First-principles data

formula, space group, system, method, remark, result, lab value
Ge1 N2 O1 Si1, "Cc, No. 9", under biaxial strain of +1% in the (001) plane, HSE06@PBE, -, computed band gap 5.26 eV, -
Li2 O8 Te1 V3, "P63mc, No. 186", -, DFT (r2SCAN), -, maximum spin magnetic moment on a single atom 1.630 μ_B, -
β-Ge3N4, -, under biaxial strain of +3% in the (0001) plane, DFT (r2SCAN), doubtful, hole effective mass (harmonic mean over directions) 2.466 m₀, -
fluorite-type CoSi2, "Fm-3m, No. 225", sheared by +4.5% between the [001] and [110] axes, optB86b-vdW, without LO-TO splitting, ω_max(Γ) 347 cm^-1, -
Cu1 Gd1 Sn1, "P63mc, No. 186", under uniaxial strain of +1% in the [1-100] direction, DFT (PBE), -, maximum spin magnetic moment on a single atom 6.806 μ_B; energy difference ΔE with respect to the unstrained lattice 0.693 meV per atom; uniaxial stress (tension positive) 1.136 GPa, "unstrained Cu1 Gd1 Sn1 (P63mc): ordered moment 6 μB (polycrystal, for Gd, 4 K, neutron powder diffraction)"
Li3GeC2, Imm2, -, PET-MAD-S 1.6 (machine-learned potential), -, lowest zone-center optical phonon frequency (negative if imaginary) -110.4 cm^-1, -
ordered PbZr0.5Ti0.5O3, "Pmm2, No. 25", "(001) plane strained biaxially by +1%, remaining dimensions unchanged", HSE03, -, computed E_g^dir 3.397 eV, -
As2 B3 P1, "Imm2, No. 44", under biaxial strain of +0.8% in the (100) plane, PET-MAD-S 1.6 (machine-learned potential), without LO-TO splitting, ω_max(Γ) 741 cm^-1, -
Br4 Cd1 Pb1, "P2/m, No. 10", -, DFT (PBE), -, conduction-band effective mass 0.68 m₀, -
Hf1 O8 Ru1 Ti2, "P2, No. 3", at the lattice parameters of HfZrTi2O8, DFT (PBE), doubtful, average DOS within approximately ±0.4 eV of the Fermi level 0.285 states/eV per atom, -
Au1 Na1 Se1, "P63/mmc, No. 194", -, PET-MAD-S 1.6 (machine-learned potential), doubtful: the cell is unstable against strain in DFT, "elastic constant C44 7.30 GPa; Voigt-Reuss-Hill Poisson ratio ν_VRH 0.366; longitudinal acoustic velocity (polycrystalline average) 2.816 km/s; speed of sound (shear waves, polycrystal) 1.295 km/s; Debye temperature from elastic constants 152.7 K", -
tetragonal rutile SnO2, -, -, MACE-MPA-0+D3(BJ) (machine-learned potential), -, "elastic constant C44 87.97 GPa; Voigt-Reuss-Hill Poisson ratio ν_VRH 0.298; longitudinal acoustic velocity (polycrystalline average) 6.629 km/s; speed of sound (shear waves, polycrystal) 3.556 km/s; Debye temperature from elastic constants 511.7 K", "C44 103 GPa (single crystal, ultrasonic pulse superposition), Poisson's ratio 0.29 (298 K), longitudinal speed of sound 6.91 km/s (rutile, polycrystal), transverse speed of sound 3.75 km/s (polycrystal, ultrasonic), Debye temperature 570 K"
SnGeSSe3, P3m1, -1% uniaxial strain along [1-100], PET-MAD-S 1.6+D3(BJ) (machine-learned potential), -, energy difference ΔE with respect to the unstrained lattice 0.497 meV per atom; uniaxial stress (tension positive) -0.778 GPa, -
Bi1 Na1 O6 Sn2, "P4mm, No. 99", -, DFT (PBE), -, density 6.702 g/cm3; mean nearest-neighbor separation 2.128 angstrom; lattice parameter along the a axis 5.820 angstrom; lattice parameter c 4.135 angstrom; mean bond length between the Sn site and its 6 nearest neighbours 2.075 angstrom, -
I1 Na1 Si1 Sr2, "P4mm, No. 99", -, DFT (PBEsol), -, K_0 14 GPa, -
Al1 Ga5 N6, "R3, No. 146", -, PBEsol+D3(BJ), -, hole effective mass (harmonic mean over directions) 0.466 m₀, -